First-principles data

Compound & Space group & System & Theory & Remark & Result & observed \\
\hline
Hf2AlSi2 & Immm & +1.6% biaxial strain in the (010) plane & r2SCAN & without LO-TO splitting & ω_max(Γ) 456 cm^-1 & - \\
Mg4ZnS2Se3 & Imm2 & +1.5% biaxial strain in the (001) plane, other dimensions held & r2SCAN & without LO-TO splitting & ω_max(Γ) 356 cm^-1 & - \\
MgHf3N4 & #221 & - & HSE06 & doubtful: it includes the strain energy of another functional's geometry & heat of formation -1.81 eV atom⁻¹ & - \\
Zn3InAlSe6 & #146 & - & PBEsol & doubtful & average high-frequency dielectric constant 7.268; directionally averaged long-wavelength refractive index 2.696 & - \\
Y3NbRu4 & P4/mmm & - & HSE06 & - & softest optical mode frequency at q = 0 (negative if unstable) 60.40 cm^-1 & - \\
NbSi2C3 & I-4m2 & - & SevenNet-l3i5 (machine-learned potential) & - & volume 11.6 Å^3/atom & - \\
L12 ZrPt3 & #221 & biaxially strained by +1.5% in the (001) plane & LDA & - & DOS near EF (about ±0.2 eV) 0.145 states/eV per atom; elastic strain energy 7.639 meV atom⁻¹; direction-averaged in-plane stress σip (positive for tension) 5.308 GPa & - \\
α-trisilicon tetranitride & #159 & [0001], [11-20] shear strain component = +4.5% & PBEsol & - & theoretical lowest direct bandgap 4.485 eV & unstrained Si3N4 (P31c): optical gap = 5.6 eV (powder, diffuse reflectance edge) \\
In5PSb4 & #82 & - & r2SCAN & - & calculated density 5.486 g/cc; average nearest-neighbor distance 2.705 Å; a-axis length 10.14 Å; unit-cell edge length c 6.423 Å; mean distance between the phosphorus site and the 4 closest atoms 2.587 Å & - \\
RhAl2In & #119 & - & HSE06 & - & DOS near EF (about ±0.2 eV) 0.435 states/eV per atom; Fermi velocity averaged over the Fermi surface 4.473 10⁵ m/s & - \\
NbPt & #123 & - & PBEsol+DMFT & - & maximum dynamically screened moment of a d shell in the paramagnetic state 0.086 Bohr magnetons; max. instantaneous d moment 1.725 Bohr magnetons; quasiparticle mass enhancement 1.078 & - \\
In4PAsSb2 & #25 & - & r2SCAN & - & volume 31.0 Å^3/atom & - \\
EuAg5 & #216 & - & HSE06 & - & DOS near EF (about ±0.2 eV) 0.414 states/eV per atom; spin polarization near EF 30.52 %; maximum atom-resolved spin moment 7.040 Bohr magnetons & - \\
SrOCl & C2/m & - & r2SCAN+D3(BJ) & doubtful: it relaxed to a cell whose proportions differ from the given one's by over 8% & volume 20.3 Å^3/atom & - \\
CsKTe & P4/nmm & - & PBEsol & - & bulk modulus B0 13 GPa & - \\
VS2 (vanadium(IV) sulfide) & #194 & using the NbS2 cell parameters & r2SCAN+D3(BJ) & - & average nearest-neighbor distance 2.396 Å; mean distance between the vanadium site and the 6 closest atoms 2.396 Å & - \\
CoRh4Ti5 & #123 & - & r2SCAN & - & calculated density 8.200 g/cc; average nearest-neighbor distance 2.643 Å; a-axis length 3.130 Å; unit-cell edge length c 14.68 Å; mean distance between the cobalt site and the 8 closest atoms 2.596 Å & - \\
Ga2B4As3Bi3 & #156 & - & MACE-MPA-0 (machine-learned potential) & - & softest optical mode frequency at q = 0 (negative if unstable) 33.08 cm^-1 & - \\
K3Ag3P2 & #166 & using the K3Ag3As2 cell parameters & r2SCAN & - & εs 13.8 & - \\
Ta3In & #194 & - & PBEsol & - & volume 18.4 Å^3/atom & - \\
β-bismuth tetratitanate & - & uniaxial [010] strain of -1% & r2SCAN & - & volume 12.2 Å^3/atom & unstrained Bi2Ti4O11 (C2/m): volume = 12.24 Å³/atom (diffraction) \\
Pb5HgTe6 & #12 & - & GFN1-xTB (tight binding) & - & bulk modulus B0 89 GPa & - \\
NaInS2 & #156 & - & HSE06 & - & calculated density 3.617 g/cc; average nearest-neighbor distance 2.647 Å; a-axis length 3.859 Å; unit-cell edge length c 7.190 Å; mean distance between the sodium site and the 4 closest atoms 2.746 Å & - \\
Pb2AlNbO6 & Fm-3m & - & SevenNet-0 (machine-learned potential) & - & bulk modulus B0 166 GPa & - \\